[PBE] quartz-type germanium dioxide: mean atomic volume = 14.3 Å^3/atom; vs lab value: volume = 13.53 Å³/atom (diffraction)
[revPBE] tetragonal InSn [P4/mmm]: mean atomic volume = 29.2 Å^3/atom
[r2SCAN+D3(BJ)] monoclinic NbW3Se8 [Pm]: mean atomic volume = 21.0 Å^3/atom
[PET-OMAD-S (machine-learned potential)] hexagonal V3Ta2NbC6 [P-6]: mean atomic volume = 11.0 Å^3/atom